1. Sr$_2$RuMnO$_6$ (No. 87): DFT (PBEsol) (remark: not the ground state) volume per atom 11.3 Å³ per atom
2. ZrTi5C4 (P3m1): MACE-MPA-0 (machine-learned potential) volume per atom 13.1 Å³ per atom
3. InGaB2N4 (I-42m): HSE06 hybrid DFT volume per atom 9.1 Å³ per atom
4. WNb$_2$S$_4$Se$_2$ (No. 187): r2SCAN+D3(BJ) volume per atom 20.2 Å³ per atom
5. Ti$_3$Ru$_2$Cu (No. 164): DFT (PBEsol) volume per atom 14.1 Å³ per atom
6. CaPbCu$_4$O$_6$ (No. 25): PET-OMat-S (machine-learned potential) volume per atom 13.7 Å³ per atom
7. Ca$_2$CdAuZn$_4$ (No. 6): DFT (PBEsol) (remark: doubtful: it relaxed to a cell whose proportions differ from the given one's by over 8%) volume per atom 19.6 Å³ per atom
8. Co8NiAg (P3m1), +2% biaxial strain in the (11-20) plane: DFT (PBEsol) volume per atom 11.3 Å³ per atom
9. Ge3Si4C3 (Cm): GFN1-xTB (tight binding) volume per atom 15.5 Å³ per atom
10. CrAl$_4$ (No. 87), magnetic moments reversed on every other (110) plane: DFT (PBEsol) volume per atom 14.3 Å³ per atom
11. Na2Ba2UO2S4 (P-1): r2SCAN+D3(BJ) volume per atom 22.9 Å³ per atom [measured: volume 22.92 Å³/atom (100 K, diffraction)]
12. RbVBr3 (P63/mmc), -1.5% uniaxial strain along [1-100]: r2SCAN meta-GGA volume per atom 30.8 Å³ per atom [measured: unstrained RbVBr3 (P63/mmc): volume 29.85 Å³/atom (diffraction)]
13. VRe (No. 74): PET-OMat-S (machine-learned potential) volume per atom 14.1 Å³ per atom
14. Na$_2$LiPSe$_4$ (No. 82): WC volume per atom 24.3 Å³ per atom
15. Sc$_6$CrIr$_5$ (No. 71): r2SCAN meta-GGA volume per atom 17.0 Å³ per atom
16. ScTi2In3 (Cmmm): PET-MAD-S 1.6 (machine-learned potential) volume per atom 20.1 Å³ per atom
17. ZnTe (R-3m): HSE06+D3(BJ) volume per atom 26.3 Å³ per atom [measured: ZnTe (F-43m): volume 28.08 Å³/atom (diffraction)]
18. Bi$_3$SbTe$_6$ (No. 166): rev-vdW-DF2 volume per atom 34.2 Å³ per atom
19. Sc$_4$PtNi$_2$Al (No. 166), under biaxial strain of -1% in the (0001) plane: r2SCAN meta-GGA volume per atom 17.0 Å³ per atom
20. Cd$_3$Hg$_2$ZnTe$_6$ (No. 156): HSE06 hybrid DFT volume per atom 34.3 Å³ per atom
21. YNiCu (Pmma), +2% biaxial strain in the (100) plane: r2SCAN+rVV10 volume per atom 17.7 Å³ per atom
22. NaHg (No. 51), optimized at 4 GPa from a Cmcm starting geometry: DFT (PBEsol) volume per atom 21.3 Å³ per atom [measured: NaHg (Cmcm) at ambient pressure: volume 25.26 Å³/atom (diffraction)]
23. MoNi$_8$ (No. 139): DFT (PBEsol) volume per atom 10.8 Å³ per atom